Computed values

Compound  Space group  Case  Method  Remark  Result  experiment
YCl$_3$  C2/m  -  vdW-DF3-opt2  -  enthalpy of formation -2.50 eV per atom  formation enthalpy -1001 kJ/mol
K$_2$Mn(SO$_4$)$_2$·2H$_2$O  P$\bar{1}$  -  vdW-DF2  -  lattice parameter a 6.618 Å; length of lattice vector b 7.445 Å; unit cell dimension c 10.923 Å; unit-cell parameter α 72.60 °; lattice angle β 74.10 °; lattice angle γ 69.88 °  -
AgInTe$_2$  I$\bar{4}$2d  on the r2SCAN+rVV10 structure  r2SCAN+rVV10 with independent particles and HSE06's gap  at long wavelengths  refractive index 3.01; Δn 0.00816  refractive index 3.4 (chalcopyrite)
rocksalt BaS  Fm$\bar{3}$m  -  revPBE+D3  -  B$_0$ 43 GPa  bulk modulus 55.1 GPa (diamond-anvil powder XRD)
Cr  Im$\bar{3}$m  -  PBEsol  -  shear modulus of a randomly oriented polycrystal 135 GPa; polycrystalline elastic modulus E 350 GPa; polycrystalline Poisson's ratio ν 0.295; C11 540 GPa; C12 156 GPa; C13 156 GPa  shear modulus 115 GPa (handbook value), Young's modulus 279 GPa (bcc), Poisson's ratio 0.21 (293 K), C11 339.8 GPa (bcc, 298 K), C12 66 GPa (single crystal)
α-Ti  P6$_3$/mmc  -  r2SCAN+D3  -  P-wave velocity 6.43 km/s; S-wave velocity V$_S$ 3.41 km/s; Debye temperature T$_D$ 441 K  longitudinal speed of sound 6.07 km/s (polycrystal, 295 K), transverse speed of sound 3125 m/s, or 3.125 km/s (298 K), Debye temperature 420 K (hcp, determined near 4 K)
double perovskite Ba$_2$NiWO$_6$  -  -  vdW-DF3-opt2  -  calculated VBM–CBM gap 1.50 eV  band gap 3.2 eV (powder, UV-visible diffuse reflectance)
Bi$_3$O$_4$Cl  C2/c  -  vdW-DF3-opt2  -  mean atomic volume 18.6 Å³ per atom  volume 18.66 Å³/atom (293 K, diffraction)
monoclinic CsH$_2$PO$_4$  P2$_1$/m  -  vdW-DF-cx  -  mean atomic volume 14.4 Å³ per atom  volume 14.67 Å³/atom (diffraction)
MnV$_2$O$_4$  Fd$\bar{3}$m  -  PBE+D3  D3 may have made this false  B$_0$ 172 GPa  -
Gd$_3$Ga$_5$O$_{12}$  Ia$\bar{3}$d  -  HSEsol  -  C33 301 GPa; C44 93.1 GPa; C66 93.1 GPa  C44 90.4 GPa (garnet)
Na2Be4(B2O5)(BO3)2  P1  -  MS2  -  mean atomic volume 9.5 Å³ per atom  -
B20 FeSi  -  -  MS2  -  calculated minimum direct band gap 0.71 eV  smallest direct gap 0.07 eV (cubic FeSi (B20), single crystal, 7 K, spectroscopic ellipsometry)
α-Cd$_3$P$_2$  P4$_2$/nmc  -  PBE0  -  lattice parameter a 8.790 Å; unit cell dimension c 12.347 Å  a = 8.74, c = 12.28 Å (D5_9)
cubic Laves phase GdAl$_2$  -  -  B3LYP  -  local spin moment on Gd 7.22 μB  -
NbIr  P4/mmm  -  rev-vdW-DF2  -  mean atomic volume 15.8 Å³ per atom  volume 15.66 Å³/atom (diffraction)